| formula | symmetry | case | theory | remark | result | expt. |
|---|---|---|---|---|---|---|
| C20H14F4O4 | P-1 | - | CHGNet 0.3.0+D3(BJ) (machine-learned potential) | doubtful: it relaxed to a cell whose proportions differ from the given one's by over 8% | lowest zone-center optical phonon frequency (negative if imaginary) 20.61 cm^-1 | - |
| Ni6Pt2Co | C2/m | - | PBEsol | - | magnetization M 0.72 μB/atom | - |
| GaInSSe | P3m1 | - | LDA | - | VRH shear modulus G 19.03 GPa; E_Hill 47.91 GPa; elastic constant C11 86.62 GPa; elastic constant C12 24.58 GPa; elastic constant C13 18.22 GPa | - |
| Co3PtGe2 | P-6m2 | - | LAK | - | magnetization M 0.68 μB/atom | - |
| SrB6 | Pm-3m | - | revPBE0 | - | calculated Eg^dir 1.207 eV | band gap 1.15 eV (cubic hexaboride, single crystal, ARPES) |
| WMo2 | P-1 | - | optPBE-vdW | - | average volume per atom 16.0 Å^3/atom | - |
| Pt3Ta | Pmmn | - | HSE06 | - | E_f -0.88 eV per atom | - |
| AuNb | P4/mmm | - | LDA | - | E_f -0.16 eV per atom | - |
| Sr4GeSeBr2 | P2/m | - | PBEsol | - | average volume per atom 32.4 Å^3/atom | - |
| MoCu2Cl6 | R-3 | -0.75% biaxial strain in the (0001) plane | r²SCAN+D3(BJ) | - | average DOS within approximately ±0.2 eV of the Fermi level 0.479 states/eV per atom; spin polarization around the Fermi energy 99.95 %; maximum local spin moment 2.031 Bohr magnetons; total energy per atom referenced to zero strain 0.757 meV per atom; mean in-plane normal stress in the tension-positive convention -0.571 GPa | - |
| BiSrCs | P4/nmm | at 2 GPa | r2SCAN | - | strong-absorption edge at α = 10 × 10⁴ cm⁻¹ 2.159 eV; reflectivity R(λ = 589 nm) 30.28 %; 589 nm refractive index 3.395; k (589 nm) 0.400; 193 nm refractive index 1.045; k (193 nm) 1.203 | - |
| double perovskite ScNaCs2Cl6 | Fm-3m | - | r²SCANh | - | average volume per atom 28.9 Å^3/atom | - |